1. CdI6K2Sn [R3, #146], (0001) in-plane biaxial strain of +1%: DFT (PBEsol) volume 41.4 Å³ per atom
2. Au8In [I4/mmm, #139]: DFT (r2SCAN) volume 17.9 Å³ per atom
3. Co5Fe2Ni [I4/mmm, #139], uniaxial [001] strain of -2%: DFT (LDA) volume 10.1 Å³ per atom
4. C10H3Br2Cl2IN2 [P1, #1], under 2 GPa pressure: r2SCAN+D3(BJ) volume 14.5 Å³ per atom [experiment: C10H3Br2Cl2IN2 (P1) at ambient pressure: volume 16.71 Å³/atom (110 K, diffraction)]
5. MoSi3Ti4 [Cmmm, #65], under 4 GPa pressure: DFT (r2SCAN) volume 14.4 Å³ per atom
6. FeNb8 [Fmmm, #69], under 8 GPa pressure: GFN1-xTB (tight binding) volume 16.8 Å³ per atom
7. antifluorite Mg2Ge [Fm-3m]: DFT (r2SCAN) volume 21.4 Å³ per atom
8. stannite Cu2HgS4Sn, (001) in-plane biaxial strain of -2%: PBEsol+D3(BJ) volume 20.3 Å³ per atom
9. PbMoF6 [P312], +3% uniaxial strain along [0001]: DFT (PBEsol) volume 16.8 Å³ per atom
10. Pb4GaNbO8 [Cmmm], at 2 GPa: MACE-MPA-0+D3(BJ) (machine-learned potential) volume 14.4 Å³ per atom
11. Mn2V2W [R-3m, #166]: MACE-MPA-0 (machine-learned potential) volume 13.0 Å³ per atom
12. GeSi4C [P3m1]: r2SCAN+rVV10 volume 17.1 Å³ per atom
13. carbon diselenide [Pa-3, #205], under 0.5 GPa pressure: rVV10 volume 27.7 Å³ per atom
14. orthorhombic perovskite zinc metagermanate: rigid-ion Morse (force field) volume 9.3 Å³ per atom
15. BaZnSb2 [P4/nmm], +2.4% biaxial strain in the (001) plane: DFT (PBEsol) volume 29.6 Å³ per atom
16. Al2B2GaSb5 [R3m, #160], R3m-type order, 30% pairs of dissimilar atoms: DFT (r2SCAN) volume 24.8 Å³ per atom
17. H10N2Si5Te2 [C2/c, #15], under 6 GPa pressure: r2SCAN+rVV10+SOC volume 11.8 Å³ per atom
18. Fe4MnNiPt2 [P2/m, #10], Pmmm-ordered: DFT (PBEsol) (remark: doubtful: it relaxed to a cell whose proportions differ from the given one's by over 8%) volume 12.2 Å³ per atom
19. Ca2MoN4Sr [Pmn21, #31], under 4 GPa pressure: PET-MAD-S 1.6 (machine-learned potential) volume 14.7 Å³ per atom
20. CaO3Sb [R-3, #148]: r2SCAN+D3(BJ) volume 13.9 Å³ per atom
21. C7H6N4S [P-1, #2]: DFT (LDA) volume 9.8 Å³ per atom [experiment: volume 11.13 Å³/atom (100 K, diffraction)]
22. V2Sb [I4/mmm]: DFT (r2SCAN) volume 15.7 Å³ per atom
23. Hf2O [P42/mnm, #136]: r2SCAN+SOC volume 15.4 Å³ per atom
24. potassium chloroaurate [P21/c, #14], uniaxial [010] strain of +2.4%: PET-OMAD-S (machine-learned potential) volume 28.3 Å³ per atom [experiment: unstrained KAuCl4 (P21/c): volume 27.61 Å³/atom (diffraction)]
25. F6RhTl2 [Fm-3m, #225], uniaxial [110] strain of -1%: DFT (r2SCAN) volume 17.2 Å³ per atom
26. Rh3Zn [Imm2], -0.75% biaxial strain in the (100) plane: DFT (PBEsol) volume 13.3 Å³ per atom
27. H2N2SnTi [P4mm, #99]: MACE-MPA-0 (machine-learned potential) volume 10.8 Å³ per atom
28. Hf2S5Se3Zr2 [Pm, #6]: r2SCAN+D3(BJ) volume 23.6 Å³ per atom
29. Co4Ge4NbTi2 [Immm, #71], (010) in-plane biaxial strain of +1.5%: DFT (r2SCAN) volume 13.8 Å³ per atom
30. CaFeP2Rh [C2, #5]: PET-OMat-S (machine-learned potential) volume 15.3 Å³ per atom
31. ScAu2Zn [Fm-3m]: PET-MAD-S 1.6 (machine-learned potential) volume 17.3 Å³ per atom
32. CsHgN3O6 [R3]: hybrid DFT (HSE06) volume 15.9 Å³ per atom